Computed values

According to GGA-PBEsol, BaMoSe4 (space group I41/a) has a formation energy of -0.77 eV per atom. At the WC level, WNi2 (space group Immm) (-2% biaxial strain in the (001) plane) shows a density of states within about 0.2 eV of the Fermi level of 0.590 states/eV per atom and a mean Fermi velocity of 4.121 10⁵ m/s. At the r²SCAN level, Br5GaK4 (space group I4) (+2% biaxial strain in the (001) plane) (remark: without LO-TO splitting) shows a highest zone-center phonon frequency of 130 cm⁻¹. At the r²SCAN+SOC level, Cu3Ti (space group P63/mmc) shows a density of states within about 0.2 eV of the Fermi level of 0.915 states/eV per atom. At the GGA-PBEsol level, stannite copper cadmium tin selenide (-1.2% biaxial strain in the (100) plane) shows a volume of 23.8 Å³ per atom. As measured, unstrained Cu2CdSnSe4 (I-42m) has a volume of 24.26 Å³/atom (diffraction). According to GGA-PBEsol, tribarium dinitride (space group R-3c) (remark: doubtful: the gap is so narrow that the bands may be crossed or inverted) has a calculated smallest direct gap of 0.040 eV. At the r²SCAN level, open-framework elemental silicon (Si24) (space group Cmcm) (+0.8% uniaxial strain along [010]) shows a lowest optical phonon at the zone centre (negative if imaginary) of 59.44 cm⁻¹. At the rev-vdW-DF2 level, Mo3Nb (space group Fm-3m) shows an elastic constant C44 of 87.33 GPa, a Poisson's ratio (Hill average) of 0.309, a longitudinal speed of sound in a polycrystal of 6.316 km/s, a transverse speed of sound in a polycrystal of 3.320 km/s and an elastic Debye temperature of 437.9 K.